DFT results

In experiments on Li2AuIn (F-43m), the volume is 16.90 Å³/atom (diffraction). r2SCAN+rVV10 gives cubic Li₂AuIn (space group No. 216) a volume of 16.8 Å³ per atom.
As measured, unstrained NiO (Fm-3m) has a volume of 9.08 Å³/atom (diffraction). PBEsol+U gives NiO (space group R-3m) (-3% uniaxial strain along [1-100]) a volume of 8.5 Å³ per atom.
In the lab, LaCuSi (P63/mmc) shows a volume of 21.41 Å³/atom (diffraction). PET-OMat-S (machine-learned potential) predicts that hexagonal LaCuSi (space group No. 194) has a volume of 21.4 Å³ per atom.
SCAN+rVV10 gives orthorhombic Al₂STe₂ (space group No. 44) a volume of 28.8 Å³ per atom.
GFN1-xTB (tight binding) predicts that wurtzite Si₀.₅Ge₀.₅ (space group No. 186) (pressure: 3 GPa) has a volume of 22.4 Å³ per atom.
vdW-DF-cx gives tetragonal K₂Li₂SSe (space group No. 99) a volume of 23.0 Å³ per atom.
r2SCAN gives tetragonal PtNiSi₂ (space group No. 99) a volume of 13.0 Å³ per atom.
r2SCAN predicts that Fe3Co4Ge (space group P4/mmm) (at 4 GPa) has a volume of 11.3 Å³ per atom.
MS0 gives half-Heusler TiNiGe (space group No. 216) a volume of 14.7 Å³ per atom.
PBEsol predicts that Sn2Si3Ge3 (space group Pm) (-1% uniaxial strain along [001]) has a volume of 24.1 Å³ per atom.
HSE06 gives Pd5GaP (space group P4/mmm) a volume of 14.7 Å³ per atom.
r2SCAN gives hexagonal ordered ScSb₀.₅P₀.₅ (space group No. 194) a volume of 22.0 Å³ per atom.
OFR2 gives Rh2PtNiAl4 (space group R-3m) a volume of 13.1 Å³ per atom.
In experiments on unstrained CdTe (F-43m), the volume is 34.01 Å³/atom (diffraction). Stillinger-Weber (force field) predicts that cubic cadmium telluride (ε_[001] = +1%, uniaxial) has a volume of 34.6 Å³ per atom.
r2SCAN predicts that orthorhombic CaYAgSSe₂ (space group No. 63) has a volume of 23.4 Å³ per atom.
rev-vdW-DF2 predicts that monoclinic Ba₂TlInSb₂ (space group No. 8) has a volume of 39.2 Å³ per atom.
PBEsol predicts that cubic Ge₃N₄ (germanium(IV) nitride) (space group No. 220) has a volume of 11.3 Å³ per atom.
AM05 gives trigonal CaPd₂AgZn₂ (space group No. 164) a volume of 17.7 Å³ per atom.
Measurements on MgTiO3 (R-3) find a volume of 10.26 Å³/atom (diffraction). HSE06 gives orthorhombic perovskite MgTiO3 (space group Pnma) a volume of 9.8 Å³ per atom.
When unstrained CaCO3 (R-3c) is measured, the volume is 12.26 Å³/atom (diffraction). PET-MAD-S 1.6 (machine-learned potential) predicts that calcite calcium carbonate (+1.5% biaxial strain parallel to (10-10)) has a volume of 12.5 Å³ per atom.
LAK predicts that tetragonal AuAgCu₂ (space group No. 123) has a volume of 15.7 Å³ per atom.
SevenNet-l3i5 (machine-learned potential) gives orthorhombic SrCaPb₂O₆ (space group No. 26) a volume of 14.8 Å³ per atom.
PET-OMat-S (machine-learned potential) predicts that NbTiSi (space group Fmmm) has a volume of 16.1 Å³ per atom.
rVV10 gives trigonal GaInAsSb (space group No. 156) (+1.5% biaxial strain parallel to (11-20)) a volume of 31.1 Å³ per atom.
Measurements on unstrained AuSn4 (Aea2) find a volume of 24.84 Å³/atom (diffraction). SevenNet-l3i5 (machine-learned potential) predicts that eta-AuSn4 (space group Ccce) (-1.6% biaxial strain in the (010) plane) has a volume of 26.1 Å³ per atom.
AM05 gives cubic Mg₄Au₄GaHg₃ (space group No. 215) a volume of 21.8 Å³ per atom.
PBEsol predicts that trigonal LaMnSbO₆ (space group No. 149) has a volume of 13.1 Å³ per atom.
BEEF-vdW predicts that rhombohedral ordered Hf₀.₅Zr₀.₅Ge (space group No. 166) has a volume of 20.4 Å³ per atom.
r2SCAN gives Ba4SSe3 (space group Cmmm) (+2.4% biaxial strain in the (100) plane) a volume of 36.9 Å³ per atom.
In experiments on Sr3PbO (Pm-3m), the volume is 27.32 Å³/atom (diffraction). MACE-MPA-0+D3(BJ) (machine-learned potential) predicts that antiperovskite Sr₃PbO (space group No. 221) has a volume of 26.9 Å³ per atom.
r2SCAN predicts that Ta6O (space group C2/m) (at 10 GPa) has a volume of 15.6 Å³ per atom.
r2SCAN predicts that rhombohedral Nb₃Mo₃PtAl (space group No. 146) has a volume of 16.3 Å³ per atom.